DFT results

vdW-DF3-opt2 gives GaB2N2P (space group P3m1) a density of states within about 0.4 eV of the Fermi level of 0.108 states/eV per atom.
HSE06 gives SrLaAu2P2 (space group P-3m1) (-1.2% uniaxial strain along [11-20]) a lowest optical phonon at the zone centre (negative if imaginary) of 65.78 cm⁻¹.
PET-OMat-S (machine-learned potential) predicts that Lu2SiSe (space group P4/mmm) has an energy of formation of -1.2 eV per atom.
r2SCAN+D3(BJ) gives Na3Ca3P2Sb (space group P-62m) a volume of 24 Å³ per atom.
r2SCAN+D3(BJ)-ATM gives Zr2TiSn (space group P4/mmm) a density of states within about 0.2 eV of the Fermi level of 1.057 states/eV per atom and a mean Fermi velocity of 2.749 10⁵ m/s.
LDA gives BaCaScNbO6 (space group F-43m) (remark: doubtful: it includes the strain energy of another functional's geometry) an energy of mixing from Ba2ScNbO6 and Ca2ScNbO6 in the Fm-3m structure of 9.188 meV/atom.
sX-LDA gives Sn2HfSiO6 (space group R3) a calculated band gap of 2.3 eV.
MS-B86bl predicts that ScInN2 (space group P3m1) (remark: doubtful) has a hole mass (harmonic mean over directions) of 0.502 m_e.
r2SCAN gives orthorhombic WB (-2.4% uniaxial strain along [010]) a lattice constant a of 3.188 Å, a lattice constant b of 8.255 Å, a lattice constant c of 3.117 Å, a density of 15.76 g/cm³, a mean distance to the nearest neighbour of 2.099 Å and a shortest distance from B to its first shell of neighbours of 1.869 Å. Experiment gives WB (Cmcm) a = 3.135, b = 8.454, c = 3.066 Å (on the paper's own axes). Experiment gives unstrained WB (orthorhombic high-temperature form, Cmcm) a density of 15.73 g/cm³.
LDA gives InGa3P2As2 (space group P-4m2) a volume of 22 Å³ per atom.
PET-OMat-S (machine-learned potential) predicts that rhombohedral KNbO3 (space group R3m) (+1% biaxial strain in the (10-10) plane, other dimensions held) has an energy relative to the unstrained cell of 1.764 meV/atom and a mean in-plane stress, positive in tension of 2.040 GPa.
HSE06 gives Cd4HgTe5 (space group I-4) a calculated smallest direct gap of 1.177 eV. When Cd4HgTe5 (alloy, F-43m) is measured, the band gap is 1.05 eV (300 K, optical transmission).